First-principles data

Task: estimate the PBEsol + spin-orbit coupling result for CuIr2Y2 (Immm, No. 71).
Answer: ρ(300 K) 46.0 μΩ-cm

Task: estimate the r2SCAN result for Heusler GaRu2V.
Answer: ρ(300 K) 24.0 μΩ-cm

Q: What does r2SCAN give for Sc2AsSe (P63/mmc)?
A: The ρ(300 K) is 27.0 μΩ-cm.

Task: estimate the r2SCAN result for SrAu2Si2 (I4/mmm).
Answer: ρ(300 K) 17.0 μΩ-cm

Q: What does r2SCAN give for ScSi3 (Cmcm, No. 63)?
A: The ρ(300 K) is 19.0 μΩ-cm.

Q: What does r2SCAN give for C49 HfSi2 (Cmcm, No. 63)?
A: The ρ(300 K) is 17.0 μΩ-cm.
When HfSi2 (Cmcm) is measured, the resistivity is 50 μΩ cm (295 K).

Task: estimate the r2SCAN result for Al2Au2Tb (P4/nmm, No. 129).
Answer: ρ(300 K) 19.0 μΩ-cm

Task: estimate the r2SCAN result for mitrofanovite Pt3Te4.
Answer: ρ(300 K) 19.0 μΩ-cm
Measurements on Pt3Te4 (R-3m) find a resistivity of 26 μΩ cm (trigonal layered mitrofanovite, single crystal, in the basal plane, 295 K, four-point probe).

Q: What does r2SCAN give for AgZnAl2 (R-3m)?
A: The ρ(300 K) is 7.9 μΩ-cm.

Q: What does r2SCAN give for CaCu5-type Pt5Sr?
A: The ρ(300 K) is 17.0 μΩ-cm.

Task: estimate the PBEsol + spin-orbit coupling result for HfN3Ti2 (Immm, No. 71).
Answer: ρ(300 K) 18.0 μΩ-cm

Q: What does PBEsol + spin-orbit coupling give for Hf6NiSb2 (P-62m)?
A: The ρ(300 K) is 46.0 μΩ-cm.

Task: estimate the PBEsol result for Ni4Pt3 (Immm).
Answer: ρ(300 K) 4.5 μΩ-cm

Q: What does r2SCAN give for SrRh2P2 (I4/mmm)?
A: The ρ(300 K) is 37.0 μΩ-cm.

Q: What does PBEsol + spin-orbit coupling give for CuTe2 (Pa-3, No. 205)?
A: The ρ(300 K) is 64.0 μΩ-cm.

Q: What does PBEsol + spin-orbit coupling give for C2ScSn2Zr3 (P3m1, No. 156)?
A: The ρ(300 K) is 21.0 μΩ-cm.

Q: What does r2SCAN give for Au3Ge4Sr2Zn (P-4m2, No. 115)?
A: The ρ(300 K) is 31.0 μΩ-cm.

Q: What does r2SCAN give for CaZn2 (Imma, No. 74)?
A: The ρ(300 K) is 21.0 μΩ-cm.

Task: estimate the PBEsol + spin-orbit coupling result for AsPd5Tl (P4/mmm, No. 123).
Answer: ρ(300 K) 13.0 μΩ-cm

Q: What does r2SCAN give for Ga3LaMg4 (P4/mmm, No. 123)?
A: The ρ(300 K) is 15.0 μΩ-cm.

Task: estimate the PBEsol result for P3Ti5 (Pnma, No. 62).
Answer: ρ(300 K) 190.0 μΩ-cm

Task: estimate the r2SCAN result for SrPtGe (P213).
Answer: ρ(300 K) 29.0 μΩ-cm

Task: estimate the r2SCAN result for C3NS4Y8 (R-3m, No. 166).
Answer: ρ(300 K) 24.0 μΩ-cm

Task: estimate the PBEsol result for Fe8Mn3Si5 (Pm-3m, No. 221).
Answer: ρ(300 K) 190.0 μΩ-cm